Simulation summary

| crystal | space group | theory | hydrostatic bulk modulus [GPa] | measured |
|---|---|---|---|---|
| V7Au | I4/mmm | DFT (r2SCAN) | 173 | - |
| La3CuGe | C2/m | DFT (r2SCAN) | 39.3 | - |
| Sc₁₂Ni₆Au | Im-3, cubic | DFT (r2SCAN) | 84.0 | - |
| Co₂Sc₃B₂N₃ | I4/mmm, tetragonal | DFT (r2SCAN) | 225 | - |
| LaRh₃Pd₂ | P6/mmm, hexagonal | DFT (r2SCAN) | 162 | - |
| Sr₂Ca₂Cu₃GaO₉ | Ima2, orthorhombic | DFT (r2SCAN) | 123 | - |
| PdNb₃S₆ | P6₃22, hexagonal | DFT (r2SCAN) | 78.5 | - |
| LaRuGa₃ | Pm-3m, cubic | DFT (r2SCAN) | 106 | - |
| BaCuGaF₆ | C2, monoclinic | DFT (r2SCAN) | 47.9 | - |
| YCoS₃ | Pnma, orthorhombic | DFT (r2SCAN) | 96.6 | - |
| pyrite-type platinum dioxide | - | DFT (r2SCAN) | 289 | bulk modulus = 314 GPa |
| ZnGeO3 | C2/c | DFT (r2SCAN) | 84.1 | - |
| La₅Cu₂Ag | I4/mcm, tetragonal | DFT (r2SCAN) | 41.6 | - |
| Ba₄Zn₂Al₃ | C2/m, monoclinic | DFT (r2SCAN) | 23.5 | - |
| Pd₄Pt₂Au | C2/m, monoclinic | DFT (r2SCAN) | 194 | - |
| Y₇Zn₂Te₂ | Imm2, orthorhombic | DFT (r2SCAN) | 58.2 | - |
| Sc2Mg3Ag | Pmm2 | DFT (r2SCAN) | 52.5 | - |
| perovskite sodium magnesium hydride | - | DFT (r2SCAN) | 40.6 | - |
| Ca₄ScMg₅ | P4/mmm, tetragonal | DFT (r2SCAN) | 29.7 | - |
| TlCaP₃O₉ | P-6c2, hexagonal | DFT (r2SCAN) | 51.6 | - |
| ZrCo₄Ge₆ | I-42m, tetragonal | DFT (r2SCAN) | 150 | - |
| K₄BaV₆O₁₈ | R3c, rhombohedral | DFT (r2SCAN) | 28.3 | - |
| YSnF₇ | P2₁/c, monoclinic | DFT (r2SCAN) | 51.3 | - |
| lithium oxide | P4₂/mnm, tetragonal | DFT (r2SCAN) | 69.5 | Li2O (antifluorite (alpha), Fm-3m): bulk modulus = 75 GPa (powder XRD under pressure) |
| RhIr₃Si₄ | Pm, monoclinic | DFT (r2SCAN) | 222 | - |
| Bi3Zn2Ta3O14 | R-3m | DFT (r2SCAN) | 170 | - |
| Sc₄Ni₂Pd | R-3m, rhombohedral | DFT (r2SCAN) | 93.2 | - |
| CuP₁₅ | P-1, triclinic | r²SCAN+rVV10 | 19.6 | - |
| CuHgSI | Pna2₁, orthorhombic | r²SCAN+rVV10 | 40.4 | - |
| hafnium titanate | P-1, triclinic | DFT (r2SCAN) | 161 | HfTiO4 (columbite-type (alpha-PbO2), disordered cations, Pbcn): bulk modulus = 147 GPa (ceramic, 300 K, high-pressure x-ray diffraction) |
| Zr₄AuC₃ | P6₃/mmc, hexagonal | DFT (r2SCAN) | 181 | - |
| MnRh3S4 | P-43m | DFT (r2SCAN) | 55.8 | - |